Computed values

DFT (LDA) predicts that CdHgTe2 in P-4m2 has a unit-cell edge length a of 4.535 Å, a lattice parameter c of 6.398 Å, a ρ_calc of 7.171 g/cm3 and a mean NN distance of 2.771 Å.
DFT (PBE) predicts that TbY2O4Cl in #123 has a magnetic moment per atom of 0.76 μ_B/atom.
PBE0@PBE gives ordered NaAl0.5In0.5Si2O6 in #5 (biaxial ε∥ = +1.2%, (001) plane) a calculated band-gap energy of 6.69 eV.
SevenNet-l3i5 (machine-learned potential) predicts that Sr2GaTaO6 in #124 has a relative energy vs. I4/m ordering of 25.28 meV atom⁻¹.
DFT (PBE) gives ordered Hg0.5Cd0.5S0.5Se0.5 in #25 (remark: doubtful) a G_VRH of 14.25 GPa, a Hill-averaged Young's modulus of 38.85 GPa, a Poisson's ratio (Voigt–Reuss–Hill average) of 0.364, a polycrystalline P-wave velocity of 3.275 km/s, a polycrystalline shear wave velocity of 1.516 km/s and a θD from the mean sound velocity of 166.6 K.
AM05 predicts that Pb3Sn2TiO9 in Pm (+1.6% biaxial strain in the (001) plane, other dimensions held) (remark: doubtful) has a directionally averaged hole effective mass (harmonic mean) of 0.959 m_e.
DFT (PBEsol) predicts that RuCoNiAl6 in #164 (biaxial ε∥ = +2%, (0001) plane) has an atomic volume of 15.6 Å3/atom.
PET-OMAD-S (machine-learned potential) gives SbGaAs2 in #6 (remark: without LO-TO splitting) a highest Γ-point phonon frequency of 258 cm⁻¹.
DFT (PBE) predicts that TiTaC2 in #160 has a D(E) averaged from about 0.2 eV below to about 0.2 eV above EF of 0.358 states/eV per atom and a Fermi velocity averaged over the Fermi surface of 4.838 10⁵ m/s.
PW91 gives a sheet of HfSe2 a CBM depth below vacuum of 4.98 eV.
DFT (PBE) predicts that Pt7Cu3 in #5 has a mean distance between the platinum site and the 12 closest atoms of 2.760 Å.
hybrid DFT (HSE06) predicts that TaNbV2O10 in Pm (-2.4% biaxial strain in the (100) plane) has a calculated direct gap Eg,dir of 3.694 eV.
DFT (PBE) gives C15 ZrZn2 in #227 a D(E) averaged from about 0.2 eV below to about 0.2 eV above EF of 1.278 states/eV per atom.
PET-MAD-S 1.6 (machine-learned potential) predicts that BiNb2Ge2Sb in #99 (biaxial ε∥ = +1.6%, (100) plane) has a strain energy per atom of 5.950 meV atom⁻¹ and a half-trace of the in-plane stress tensor (compression negative) of 2.892 GPa.
RPBE predicts that Na3Li3Sb2 in P3m1 has an electron band mass of 0.12 m_e.
PET-OMat-S (machine-learned potential) gives Ru7Cu in #123 (remark: without LO-TO splitting) a highest Γ-point phonon frequency of 236 cm⁻¹.
MACE-MPA-0 (machine-learned potential) gives ordered Ta0.75Nb0.25C in #10 a total energy with respect to the C2/m configuration with 42% unlike-atom pairs of 2.685 meV atom⁻¹.
GFN1-xTB (tight binding) predicts that ordered W0.25Mo0.75S0.25Se1.75 in #156 has a calculated direct gap Eg,dir of 0.733 eV.
SevenNet-0 (machine-learned potential) predicts that Y3AlN4 in R-3m has a single-crystal elastic constant C44 of 91.11 GPa.
PBE+D3(BJ) gives ordered W0.25Mo0.75S2 in #25 a static relative permittivity of 12.6.
DFT (LDA) gives ordered Ga0.2Al0.8P in #44 (+1% uniaxial deformation along [010]) a directionally averaged hole effective mass (harmonic mean) of 0.306 m_e.
PET-OMAD-S (machine-learned potential) gives Mg2AsI in #160 (biaxial ε∥ = +1.5%, (0001) plane) (remark: without LO-TO splitting) a highest Γ-point phonon frequency of 337 cm⁻¹.
In the lab, unstrained S (Fddd) shows a volume of 25.78 Å³/atom (diffraction). PBE+D3 gives S in #152 (biaxial ε∥ = +0.75%, (0001) plane) an atomic volume of 27.4 Å3/atom.
As measured, MnNi4 (alloy, Fm-3m) has a Young's modulus of 191 GPa (nanoindentation). MEAM (force field) gives MnNi4 in #139 a G_VRH of 77.78 GPa, a Hill-averaged Young's modulus of 203.2 GPa, a single-crystal elastic constant C11 of 304.9 GPa, a single-crystal elastic constant C12 of 78.95 GPa, a single-crystal elastic constant C13 of 142.4 GPa and a single-crystal elastic constant C33 of 238.9 GPa.
PET-OMat-S (machine-learned potential) gives ceria (CeO2) in #225 (+4.5% uniaxial deformation along [111]) a strain energy per atom of 10.16 meV atom⁻¹ and a uniaxial stress σ (positive in tension) of 5.088 GPa.
MACE-MPA-0+D3(BJ) (machine-learned potential) gives B1 RbBr (biaxial ε∥ = +1.5%, (110) plane) a strain energy per atom of 1.279 meV atom⁻¹ and a half-trace of the in-plane stress tensor (compression negative) of 0.341 GPa.
DFT (PBE) gives LiLaSn2O6 in #121 a calculated band-gap energy of 1.90 eV.
BLYP gives HfSiO4 in #109 (at 15 GPa) an electron band mass of 1.44 m_e.
DFT (LDA) gives Mn2OSeI2 in #25 a D(E) averaged from about 0.2 eV below to about 0.2 eV above EF of 0.308 states/eV per atom, a near-EF spin polarization of 45.22 % and a largest local spin magnetic moment μ_spin of 4.156 Bohr magnetons.
PET-OMAD-S (machine-learned potential) predicts that Mg6GaSb in #25 (remark: without LO-TO splitting) has a highest Γ-point phonon frequency of 244 cm⁻¹.
DFT (PBE) predicts that ScIn3Ga2N6 in #8 has a calculated band-gap energy of 0.83 eV.
DFT (PBEsol) gives MgSO in R3m (+1.6% biaxial strain in the (0001) plane) a strain component in the direction normal to (0001) of -0.632 %.